Calculated properties

* In3PAs2(100) slab in Imm2, slab thickness = 8.5 Å: HSE06 calculated smallest direct gap 1.706 eV [experiment: bulk In3PAs2 (alloy, F-43m): band gap 0.7 eV (0 K, transmission edge and photoluminescence)]
* rutile-type osmium(IV) oxide, vanadium substitutional on Os, 1 of 8 replaced: revPBE (remark: doubtful: it includes the strain energy of another functional's geometry) substitution energy -3.85 eV
* MnCo3 in Pm-3m, (111) surface, 5.9 Å film: PBEsol (remark: doubtful) mean distance to the nearest neighbour 2.371 Å, distance between the film's outermost nuclei 3.875 Å, shortest distance between two atoms 2.361 Å
* YLuHf4Zr2 in Pmm2: LAK calculated band gap 0.00 eV
* ordered Al0.25Ga0.75Te0.5Se0.25S0.25, atomically thin sheet: PET-OMAD-S+D3(BJ) (machine-learned potential) energy of mixing from Al4Te2SeS and Ga4Te2SeS as such sheets -25.62 meV/atom
* platinum (Pt) in Fm-3m, (001) slab, slab thickness = 3.9 Å: PBEsol surface energy 2.24 J/m² [experiment: Pt (Fm-3m): mean surface energy 2.28 J/m² (polycrystal)]
* KMgScN2 in P-4m2, point defect V_Mg×, 40-atom simulation cell: PBE net spin moment of the cell 2 μB, largest spin moment on one atom 0.304 μB
* GeSi5C6 in P3m1, point defect Cu_i×, 48-atom simulation cell: r²SCAN largest shift of a host atom 0.118 Å
* Ru3Ga in P63/mmc, point defect Ga_Ru×, Ga-rich case, periodic cell with 24 atoms: PET-MAD-S 1.6 (machine-learned potential) defect formation energy -0.50 eV
* diaspore (HAlO2) in Pnma, (010) surface, 7.1 Å film: TPSS (remark: doubtful: it includes the strain energy of another functional's geometry) surface energy 1.75 J/m² [experiment: HAlO2 (boehmite, Cmcm): mean surface energy 0.5 J/m² (surface enthalpy)]
* CuNi3I8 in C2/m: PBE+D3(BJ) net moment 0.44 μB per atom
* ordered CuIn0.5Al0.5O2(10-10) slab in P-3m1, slab thickness = 13.3 Å: MACE-MPA-0+D3(BJ) (machine-learned potential) surface energy 0.70 J/m²
* dinickel boride (Ni2B) in I4/mcm, point defect Pt_Ni, 1 of 16 replaced: r²SCAN lattice constant a 4.973 Å, lattice constant c 4.268 Å, mean distance from the doped site to its 15 nearest neighbours 2.520 Å, change in volume per atom 3.106 %
* FeCo2Pt(010) slab in C2/m, slab thickness = 6.4 Å: LDA density of states within about 0.2 eV of the Fermi level 1.233 states/eV per atom, spin polarisation near the Fermi level -53.77 %, largest spin moment on one atom 2.832 μB
* HfPtSi2 in Pmn21, (100) surface, 6.2 Å film: PBE mean distance to the nearest neighbour 2.544 Å, distance between the film's outermost nuclei 4.434 Å, shortest distance between two atoms 2.425 Å
* Fe2Ni3 in Immm, (001) surface, 12.6 Å film: LDA work function 4.49 eV
* ordered Ge0.5Sn2.5N4 in F-43m, point defect V_N× (next to 4 Sn), 28-site supercell, all Δμ = 0 relative to the elemental phases: PBEsol defect formation energy 1.51 eV
* hafnium dioxide (HfO2) in P42/nmc, (100) slab, slab thickness = 3.6 Å: PBE electron affinity 2.36 eV [experiment: HfO2 (phase not stated): electron affinity 2.7 eV]
* ordered Sn0.75Ge0.25(11-20) slab in P3m1, 4.5 Å layer with hydrogen surface passivation: r²SCAN calculated smallest direct gap 2.729 eV
* rhombohedral elemental antimony in R-3m, point defect H_i×, 32-atom simulation cell: PBEsol largest shift of a host atom 0.220 Å
* ordered W0.5Mo0.5C in P-3m1: PBE density of states within about 0.2 eV of the Fermi level 0.344 states/eV per atom, mean Fermi velocity 3.786 10⁵ m/s
* SrInAl2As in P3m1, point defect Pb_As, 1 of 6 replaced: MACE-MPA-0 (machine-learned potential) substitution energy 0.96 eV
* orthorhombic MgSiN2 in Pna21: PBEsol+D3 (remark: doubtful: it includes the strain energy of another functional's geometry) energy of formation -1.52 eV per atom
* K4ZnP2 in R-3m, point defect Ba_K (10-fold site), 1 of 16 replaced: PBEsol (remark: doubtful) lattice constant c 25.85 Å